Task: estimate the r2SCAN+rVV10 result for orthorhombic K2TeOF4 (Cmcm).
Answer: atomic volume 16.8 Å³ per atom
In experiments on it, the volume is 17.95 Å³/atom (diffraction).

Q: What does GGA-PBEsol give for cubic IrLi2Ge (F-43m)?
A: The atomic volume is 12.8 Å³ per atom.

Task: estimate the r2SCAN+rVV10 result for hexagonal GaZn4Pt5Ba6K2CsC12 (P-6m2).
Answer: atomic volume 22.4 Å³ per atom

Q: What does r2SCAN+rVV10 give for NaSiO(OH)3 (P213)?
A: The atomic volume is 10.4 Å³ per atom.

Task: estimate the r2SCAN+rVV10 result for orthorhombic Ta8Mn3S16 (Pmna).
Answer: atomic volume 17.9 Å³ per atom

Task: estimate the r²SCAN result for Lu8O11 (P1).
Answer: atomic volume 14.6 Å³ per atom

Task: estimate the r²SCAN result for hexagonal Sn3Cu2Ni (P63/mcm).
Answer: atomic volume 18.0 Å³ per atom

Task: estimate the r²SCAN result for orthorhombic GaNi2Ac2 (Immm).
Answer: atomic volume 22.8 Å³ per atom

Task: estimate the r²SCAN result for Ra2InPaO6 (P4/mmm).
Answer: atomic volume 16.7 Å³ per atom

Task: estimate the r²SCAN result for orthorhombic AlRe2B2 (Cmmm).
Answer: atomic volume 10.6 Å³ per atom

Task: estimate the r2SCANh result for triclinic Sn6RhAuBi4Y4O28 (P1).
Answer: atomic volume 13.0 Å³ per atom

Task: estimate the r²SCAN result for rhombohedral Bi3YO6 (R3c).
Answer: atomic volume 17.2 Å³ per atom

Task: estimate the r2SCAN+rVV10 result for hexagonal AuPd3Li2H3 (P-62m).
Answer: atomic volume 11.4 Å³ per atom

Task: estimate the r²SCAN result for cubic Rh3Co3Nb2 (Im-3m).
Answer: atomic volume 13.4 Å³ per atom

Q: What does r2SCAN+rVV10 give for monoclinic Si2O3Se (Cm)?
A: The atomic volume is 18.0 Å³ per atom.

Q: What does r²SCAN give for umangite (Cu3Se2)?
A: The atomic volume is 17.3 Å³ per atom.
Experimentally, it has a volume of 17.56 Å³/atom (diffraction).